Calculated properties

formula; space group; method; calculated least direct gap with spin-orbit coupling [eV]; experiment
orthorhombic Li4ICl3; Pmn21; r2SCAN; 5.44; -
orthorhombic CaSnS3; Pnma; r2SCAN; 1.41; CaSnS3 (orthorhombic, Pnma): band gap 1.72 eV (film)
monoclinic NaTl3Th2Se6; C2/m; r²SCAN+rVV10; 1.77; -
cubic HfIrZnAl; F-43m; r2SCAN; 0.88; -
orthorhombic CsAg2SbSe4; I222; r²SCAN+rVV10; 0.71; -
KTlSe; P21/m; r²SCAN+rVV10; 1.77; -
rhombohedral TlPaF6; R-3m; r2SCAN; 3.34; -
TlV3O8; P21/m; r2SCAN; 1.97; -
orthorhombic RbTlAg2Cl4; I222; r²SCAN+rVV10; 2.66; -
tetragonal K2ZrWN4; I-4; r2SCAN; 2.89; -
monoclinic lead(II) selenate; P21/c; r2SCAN; 3.91; band gap 4.3 eV (powder, diffuse reflectance)
rhombohedral Pa2O4S; R-3m; r2SCAN; 1.33; -
tetragonal CaPbZn2F8; I-4; r2SCAN; 5.12; -
tetragonal CsTl(SH)2; I4/m; r²SCAN+rVV10; 2.15; -
monoclinic PbLuF5; C2/c; r2SCAN; 4.99; -
rhombohedral AcMg3Sb3; R-3; r²SCAN+rVV10; 1.62; -